GeSb2STe3, 2D form
functional: LDA
a-axis lattice constant: 4.069 angstrom
average nearest-neighbor distance: 2.853 angstrom
height difference Δz between the highest and lowest atoms: 10.35 angstrom

AgNiPCl (space group R3m)
functional: PBEsol
a-axis lattice constant: 3.199 angstrom
lattice constant c: 22.11 angstrom
theoretical density: 5.924 g/cm³
average nearest-neighbor distance: 2.325 angstrom

ZrGeSi2O8 (space group P2/m), +1% biaxial strain in the (100) plane
functional: PBE
a-axis lattice constant: 4.421 angstrom
lattice parameter b: 2.919 angstrom
lattice constant c: 9.091 angstrom
theoretical density: 4.928 g/cm³
average nearest-neighbor distance: 1.853 angstrom
shortest bond length from Si to its first coordination sphere: 1.801 angstrom

hexagonal La2O3, +2.25% biaxial strain in the (0001) plane
functional: PBEsol
a-axis lattice constant: 3.992 angstrom
lattice constant c: 5.858 angstrom
theoretical density: 6.690 g/cm³
average nearest-neighbor distance: 2.448 angstrom
shortest bond length from La to its first coordination sphere: 2.381 angstrom
maximum first-shell bond length around lanthanum: 2.712 angstrom
experiment: unstrained La2O3 (P-3m1): density = 6.51 g/cm³ (approximate); unstrained La2O3 (hexagonal, P-3m1): a = 3.938, c = 6.136 Å

MgVAsO6 (space group Cm), at 1.5 GPa
functional: r2SCAN
a-axis lattice constant: 9.073 angstrom
lattice parameter b: 3.513 angstrom
lattice constant c: 6.552 angstrom
theoretical density: 4.191 g/cm³
average nearest-neighbor distance: 1.750 angstrom
shortest bond length from As to its first coordination sphere: 1.684 angstrom

Ta2O5 (space group Cmmm), +0.75% biaxial strain in the (001) plane
functional: PBE
a-axis lattice constant: 3.900 angstrom
lattice parameter b: 13.25 angstrom
lattice constant c: 3.888 angstrom
theoretical density: 7.306 g/cm³
average nearest-neighbor distance: 1.959 angstrom
shortest bond length from O to its first coordination sphere: 1.928 angstrom
experiment: unstrained Ta2O5 (orthorhombic): density = 8.27 g/cm³

crednerite (CuMnO2), -0.75% uniaxial strain along [010]
functional: PBEsol
a-axis lattice constant: 5.533 angstrom
lattice parameter b: 2.854 angstrom
lattice constant c: 5.849 angstrom
theoretical density: 5.564 g/cm³
average nearest-neighbor distance: 1.846 angstrom
shortest bond length from O to its first coordination sphere: 1.820 angstrom
experiment: CuMnO2 (C2/m): a = 5.592, b = 2.883, c = 5.892 Å (on the paper's own axes); unstrained CuMnO2 (crednerite, C2/m): density = 5.3 g/cm³

matlockite-type BaFCl (space group P4/nmm), +2.4% biaxial strain in the (001) plane
functional: PBE
a-axis lattice constant: 4.533 angstrom
lattice constant c: 7.127 angstrom
theoretical density: 4.349 g/cm³
average nearest-neighbor distance: 2.854 angstrom
shortest bond length from Ba to its first coordination sphere: 2.684 angstrom
maximum first-shell bond length around barium: 2.684 angstrom
experiment: unstrained BaFCl (tetragonal, P4/nmm): density = 4.51 g/cm³ (291 K); unstrained BaFCl (E01 type, P4/nmm): a = 4.38, c = 7.23 Å (X-ray diffraction)

TaWAs2 (space group Pmm2), -1.2% biaxial strain in the (100) plane
functional: r2SCAN
a-axis lattice constant: 3.412 angstrom
lattice parameter b: 3.348 angstrom
lattice constant c: 5.780 angstrom
theoretical density: 12.94 g/cm³
average nearest-neighbor distance: 2.561 angstrom
shortest bond length from W to its first coordination sphere: 2.554 angstrom

Cs2AgBiBr6 (space group Fm-3m), -0.75% uniaxial strain along [111]
functional: PBEsol
a-axis lattice constant: 11.18 angstrom
theoretical density: 5.047 g/cm³
average nearest-neighbor distance: 2.997 angstrom
shortest bond length from Bi to its first coordination sphere: 2.840 angstrom
maximum first-shell bond length around bismuth: 2.840 angstrom
average transverse strain: 0.279 %
experiment: unstrained Cs2AgBiBr6 (cubic double perovskite, Fm-3m): a = 11.25 Å (powder X-ray diffraction)

wurtzite CuCl (space group P63mc)
functional: PBEsol
a-axis lattice constant: 3.720 angstrom
lattice constant c: 6.196 angstrom
theoretical density: 4.428 g/cm³
average nearest-neighbor distance: 2.275 angstrom
experiment: a = 3.91, c = 6.42 Å (wurtzite, high-temperature phase); CuCl (nantokite, F-43m): density = 4.14 g/cm³ (measured specific gravity)

Zr3C2 (space group P63/mmc), at 4 GPa
functional: PBEsol
a-axis lattice constant: 3.271 angstrom
lattice constant c: 16.23 angstrom
theoretical density: 6.577 g/cm³
average nearest-neighbor distance: 2.245 angstrom
shortest bond length from C to its first coordination sphere: 2.220 angstrom
maximum first-shell bond length around carbon: 2.348 angstrom

tetragonal K2SnCl6, -3% uniaxial strain along [001]
functional: r2SCAN
a-axis lattice constant: 7.055 angstrom
lattice constant c: 10.01 angstrom
theoretical density: 2.729 g/cm³
average nearest-neighbor distance: 2.629 angstrom
shortest bond length from Sn to its first coordination sphere: 2.441 angstrom
maximum first-shell bond length around tin: 2.446 angstrom
experiment: unstrained K2SnCl6 (P4/mnc): a = 7.058, c = 9.978 Å (diffraction); unstrained K2SnCl6 (cubic, Fm-3m): density = 2.71 g/cm³

Ti2MnFe (space group P4/mmm), +1.5% biaxial strain in the (001) plane
functional: PBE
a-axis lattice constant: 3.012 angstrom
lattice constant c: 5.898 angstrom
theoretical density: 6.411 g/cm³
average nearest-neighbor distance: 2.590 angstrom
shortest bond length from Fe to its first coordination sphere: 2.590 angstrom
maximum first-shell bond length around iron: 2.590 angstrom

W3MoO12 (space group Amm2), -1% uniaxial strain along [100]
functional: PBEsol
a-axis lattice constant: 5.268 angstrom
lattice parameter b: 10.69 angstrom
lattice constant c: 7.893 angstrom
theoretical density: 6.269 g/cm³
average nearest-neighbor distance: 1.824 angstrom
shortest bond length from O to its first coordination sphere: 1.731 angstrom

β-cristobalite SiO2 (space group I-42d), at 5 GPa
functional: PBE
a-axis lattice constant: 4.644 angstrom
lattice constant c: 7.323 angstrom
theoretical density: 2.527 g/cm³
average nearest-neighbor distance: 1.624 angstrom
shortest bond length from Si to its first coordination sphere: 1.624 angstrom
maximum first-shell bond length around silicon: 1.624 angstrom
experiment: SiO2 (hexagonal) at ambient pressure: density = 2650 kg/m³ (298 K); SiO2 (β-cristobalite, I-42d) at ambient pressure: a = 5.07, c = 7.17 Å

Ga3AlN4 (space group Cm), -3% biaxial strain in the (010) plane
functional: PBE
a-axis lattice constant: 11.41 angstrom
lattice parameter b: 3.263 angstrom
lattice constant c: 5.366 angstrom
theoretical density: 5.500 g/cm³
average nearest-neighbor distance: 1.909 angstrom
shortest bond length from Al to its first coordination sphere: 1.880 angstrom

Sn3SiGe4 (space group P3m1)
functional: PBE
a-axis lattice constant: 4.277 angstrom
lattice constant c: 14.08 angstrom
theoretical density: 5.024 g/cm³
average nearest-neighbor distance: 2.586 angstrom
shortest bond length from Sn to its first coordination sphere: 2.616 angstrom
maximum first-shell bond length around tin: 2.711 angstrom

K6FeBi5 (space group Pmmn)
functional: PBE
a-axis lattice constant: 5.635 angstrom
lattice parameter b: 15.29 angstrom
lattice constant c: 11.71 angstrom

ScIn2P2As (space group P-6m2)
functional: r²SCAN+D3(BJ)
a-axis lattice constant: 4.417 angstrom
lattice constant c: 9.803 angstrom
theoretical density: 4.125 g/cm³
average nearest-neighbor distance: 2.551 angstrom

PdNiGeSi (space group Pm), +4.5% biaxial strain in the (001) plane
functional: PBEsol
a-axis lattice constant: 5.717 angstrom
lattice parameter b: 3.592 angstrom
lattice constant c: 5.619 angstrom
theoretical density: 7.651 g/cm³
average nearest-neighbor distance: 2.386 angstrom
shortest bond length from Ni to its first coordination sphere: 2.372 angstrom

EuZnS2 (space group Pnma)
functional: PBE+U
a-axis lattice constant: 7.054 angstrom
lattice parameter b: 3.913 angstrom
lattice constant c: 13.24 angstrom

HfNbGe2O8 (space group P-4m2)
functional: PBE
a-axis lattice constant: 3.489 angstrom
lattice constant c: 10.78 angstrom
theoretical density: 6.894 g/cm³
average nearest-neighbor distance: 1.955 angstrom
shortest bond length from Hf to its first coordination sphere: 1.996 angstrom
maximum first-shell bond length around hafnium: 1.996 angstrom

15R-SiC, +0.5% biaxial strain in the (0001) plane
functional: r2SCAN
a-axis lattice constant: 3.094 angstrom
lattice constant c: 37.74 angstrom
theoretical density: 3.193 g/cm³
average nearest-neighbor distance: 1.890 angstrom
shortest bond length from C to its first coordination sphere: 1.889 angstrom
maximum first-shell bond length around carbon: 1.895 angstrom
experiment: unstrained SiC (15R, R3m): a = 3.08, c = 37.801 Å, density = 3.21 g/cm³